Within DFT-HSE06, Pt_Rh in L12 NbRh₃ (16.7% Pt doping) is found to have a density of states within about 0.4 eV of the Fermi energy of 0.444 states/eV per atom.

Within DFT-HSE06, the Pd₂SbSn₄(10-11) surface (R-3m) (7.7-Å-thick slab) is found to have an electron work function of 4.21 eV.

Mg_Au× (next to 6 Au, 1 Ga and 7 Mg) in Au₆GaMg₅ (C2/m) (24 atoms per supercell, pure elements as reference) was studied in DFT-PBEsol, where its defect formation energy equals 0.65 eV.

Within DFT-PBEsol, Oᵢ× in CuHf₄Si (P4/mcc) (24 atoms per supercell, pure elements as reference) is found to have a defect formation energy of -4.21 eV.

Within DFT-r2SCAN, Cd_Ag in AgAuIn₄ (P4/mmm) (1 out of 4) (remark: doubtful) is found to have a density of states within about 0.4 eV of the Fermi energy of 0.325 states/eV per atom.

BaPPd (P-6m2) was studied in PBEsol+DMFT, where its calculated energy band gap equals 0.00 eV.

Within optB88-vdW, D019 Fe₃Ga is found to have a density of states within about 0.4 eV of the Fermi energy of 0.864 states/eV per atom, a spin polarisation of the electronic states near the Fermi level of 1.45 % and a maximum spin magnetic moment on a single atom of 2.086 Bohr magnetons. As measured, Fe3Ga (Fm-3m) has an ordered moment of 2.5 μB (for Fe).

Within r2SCAN+rVV10, ZnMoN2 (P63/mmc) is found to have a formation energy of -0.49 eV atom⁻¹.

A neutral Ge-on-N antisite (site 2 of 2) in Zr8Ge2C3N3 (P-3m1) (48-atom cell, from the pure elements) was studied in DFT-r2SCAN, where its defect formation energy equals 4.60 eV.

Al_Si in Au₂Si₂Y (I4/mmm) (1 out of 10) was studied in DFT (LDA) (remark: doubtful: it includes the strain energy of another functional's geometry), where its substitution energy E_sub equals -0.21 eV.

Within DFT (LDA), In2AlGa3Te5Se (Cm) (remark: doubtful: it includes the strain energy of another functional's geometry) is found to have an excess enthalpy over a mechanical mixture of Cm In₂Ga₄Te₅Se and Cm In₂Al₄Te₅Se of -1.378 meV atom⁻¹.

Within PET-OMat-S (machine-learned potential), trinickel boride (I-42m) is found to have a volume per atom of 9.3 A^3/atom. In experiments on Ni3B (Pnma), the volume is 9.48 Å³/atom (293 K, diffraction).

Within DFT-r2SCAN, a neutral Pd vacancy (site 2 of 4) in Pd7In3 (C2/m) (30-atom cell) is found to have a density of states within about 0.4 eV of the Fermi energy of 0.320 states/eV per atom.

N_S in ordered YTe₀.₅S₀.₅ (P6₃/mmc) (1 out of 8) was studied in WC (remark: doubtful: it includes the strain energy of another functional's geometry), where its substitution energy E_sub equals 1.01 eV.

Within DFT-PBEsol, Sr2Ga3 (Cmcm) is found to have a Debye temperature from elastic constants of 265.1 K.

Cu₄FeGa₆Mn (I4/mmm) was studied in DFT-HSE06, where its calculated energy band gap equals 0.00 eV.